Computed values

Formula & Symmetry & System & experimental value & Functional & Remark & Atomic volume [A^3/atom] \\
\hline
SrNbNO$_2$ & Ima2, no. 46 & at a pressure of 15 GPa & - & MACE-MPA-0+D3(BJ) (machine-learned potential) & - & 12.4 \\
Ni$_6$SiGe & P4/mmm, no. 123 & +1% strain applied along the [100] axis & - & PET-OMat-S (machine-learned potential) & - & 11.1 \\
In$_4$GaP$_5$ & I$\bar{4}$, no. 82 & - & - & PET-OMat-S (machine-learned potential) & - & 25.2 \\
NaCdF$_3$ & R3c, no. 161 & - & - & SevenNet-l3i5 (machine-learned potential) & - & 15.1 \\
PbAt$_2$ & P6$_3$mc, no. 186 & - & - & r²SCAN+rVV10 & - & 44.8 \\
UReB$_3$ & P6$_3$/mmc, no. 194 & +0.8% strain applied along the [11$\bar{2}$0] axis & unstrained UReB3 (P63/mmc): volume 11.40 Å³/atom (diffraction) & optB86b-vdW & - & 11.4 \\
C2H6Zn & P21/c & at 2 GPa & C2H6Zn (P21/c) at ambient pressure: volume 10.61 Å³/atom (150 K, diffraction) & rVV10 & - & 8.4 \\
UCoP$_2$ & P4/nmm, no. 129 & +3% strain applied along the [001] axis & - & LDA & doubtful & 14.8 \\
NiAl$_4$ & I4/m, no. 87 & -1.2% biaxial strain parallel to (001) & - & GGA-PBEsol & - & 14.1 \\
Zr$_2$Nb$_3$CrN$_6$ & P3m1, no. 156 & antiferromagnetic order between adjacent (0001) planes & - & GGA-PBEsol & - & 10.5 \\
MgV$_2$O$_6$ & C2/m, no. 12 & - & volume 11.28 Å³/atom (diffraction) & SCAN & doubtful: this method may have relaxed the cell to another structure than the given one & 12.8 \\
Al3BAs3Sb & Amm2 & - & - & r²SCAN & - & 21.9 \\
CrMnCo$_4$Al$_2$ & R$\bar{3}$m, no. 166 & - & - & PET-OMat-S (machine-learned potential) & - & 11.6 \\
ScTaCo & P4/nbm & - & - & GGA-PBEsol & - & 16.2 \\
RhAl & P213 & - & - & r²SCAN-L & - & 13.9 \\
CdGa4Sb4S & R3m & +2.4% uniaxial strain along [11-20] & - & WC & - & 28.7 \\
C$_4$N$_5$Se$_3$ & P$\bar{1}$, no. 2 & -1% biaxial strain parallel to (001) & - & r²SCAN+D3(BJ) & - & 14.4 \\
MnCoPt6Ni & Fmm2 & - & - & GGA-PBEsol & - & 13.8 \\
Co$_2$C & Pnnm, no. 58 & -1.6% strain applied along the [001] axis & unstrained Co2C (Pnnm): volume 9.38 Å³/atom (diffraction) & GGA-PBEsol & - & 8.8 \\
AgCu$_2$S$_2$O$_{10}$ & C2/m, no. 12 & at a pressure of 7.5 GPa & - & PET-OMAD-S (machine-learned potential) & doubtful: a label or description may not fit the structure that was computed & 10.6 \\
La$_2$ScAlO$_6$ & I4/m, no. 87 & - & - & MACE-MPA-0 (machine-learned potential) & - & 12.2 \\
CdZn4O5 & I4/mmm & +1% biaxial strain in the (001) plane & - & MACE-MPA-0 (machine-learned potential) & - & 11.1 \\
C$_{12}$H$_{10}$Cl$_2$ZnN$_2$O$_4$ & P$\bar{1}$, no. 2 & - & - & HSE06+D3 & - & 10.5 \\
HgCdSeTe & P3m1, no. 156 & - & - & r²SCAN & - & 32.4 \\